Simulation summary

compound & symmetry & theory & result & observed \\
\hline
rubidium hexachlorotellurate & I4/m & GGA-PBEsol & lowest Γ-point phonon frequency excluding acoustic modes (imaginary reported as negative) 21.57 cm^-1; mean electronic dielectric constant ε_∞ 3.404; long-wavelength refractive index n_∞ averaged over polarisation directions 1.845; optical anisotropy Δn (n_e − n_o) -0.001 & Rb2TeCl6 (Fm-3m): refractive index 1.867 (powder, at 589 nm, grain immersion in white light) \\
Ti6CoS2 & P-62m & r²SCAN & lowest Γ-point phonon frequency excluding acoustic modes (imaginary reported as negative) 153.9 cm^-1 & - \\
CuMgCa & P6̄2m & SevenNet-l3i5 (machine-learned potential) & lowest Γ-point phonon frequency excluding acoustic modes (imaginary reported as negative) 84.62 cm^-1 & - \\
PtY₂Te & R3m & GGA-PBEsol & lowest Γ-point phonon frequency excluding acoustic modes (imaginary reported as negative) 88.97 cm^-1 & - \\
Zn₅Sc₄Ca & P4/mmm & GGA-PBEsol & lowest Γ-point phonon frequency excluding acoustic modes (imaginary reported as negative) 60.34 cm^-1 & - \\
CsAgSnCl6 & P312 & r²SCAN & lowest Γ-point phonon frequency excluding acoustic modes (imaginary reported as negative) 20.05 cm^-1 & - \\
Nb3W2Mo2 & R-3m & GGA-PBEsol & lowest Γ-point phonon frequency excluding acoustic modes (imaginary reported as negative) 138.3 cm^-1 & - \\
Al₅Pd₄Mn & P4/mmm & GGA-PBEsol & lowest Γ-point phonon frequency excluding acoustic modes (imaginary reported as negative) 67.11 cm^-1 & - \\
AgCaBa₄ & P4/mmm & PET-OMAD-S (machine-learned potential) & lowest Γ-point phonon frequency excluding acoustic modes (imaginary reported as negative) 26.94 cm^-1 & - \\
Sn₂CuPd & P3̄m1 & GGA-PBEsol & lowest Γ-point phonon frequency excluding acoustic modes (imaginary reported as negative) 120.0 cm^-1 & - \\
Cu₅Ni₆Ta & P2/m & GGA-PBEsol & lowest Γ-point phonon frequency excluding acoustic modes (imaginary reported as negative) 81.22 cm^-1 & - \\
magnesium pyrovanadate & C2/m & SevenNet-0 (machine-learned potential) & lowest Γ-point phonon frequency excluding acoustic modes (imaginary reported as negative) 65.50 cm^-1 & - \\
AuRh₂La₂ & Cmmm & MACE-MPA-0 (machine-learned potential) & lowest Γ-point phonon frequency excluding acoustic modes (imaginary reported as negative) 45.09 cm^-1 & - \\
Hf₃Co₂Ge₄ & C2/m & r²SCAN & lowest Γ-point phonon frequency excluding acoustic modes (imaginary reported as negative) 53.05 cm^-1 & - \\
SnRhSr & P4/nmm & GGA-PBEsol & lowest Γ-point phonon frequency excluding acoustic modes (imaginary reported as negative) 79.97 cm^-1 & - \\
CdAg₂GeSeTe₃ & Cm & GGA-PBEsol & lowest Γ-point phonon frequency excluding acoustic modes (imaginary reported as negative) 27.30 cm^-1 & - \\